Ta3W2N5 [#187] by PBEsol (remark: without LO-TO splitting) => highest zone-center phonon frequency 614 cm-1
CdHgTe2 [#160] by PBEsol (remark: without LO-TO splitting) => highest zone-center phonon frequency 143 cm-1
TaAlCu4 [F-43m] by r2SCAN (remark: without LO-TO splitting) => highest zone-center phonon frequency 373 cm-1
MnTe [#216], in the unit cell of MgTe by PBEsol (remark: without LO-TO splitting) => highest zone-center phonon frequency 160 cm-1; vs measured: MnTe (F-43m): highest zone-centre phonon = 190 cm⁻¹ (film, 17 K, Raman scattering)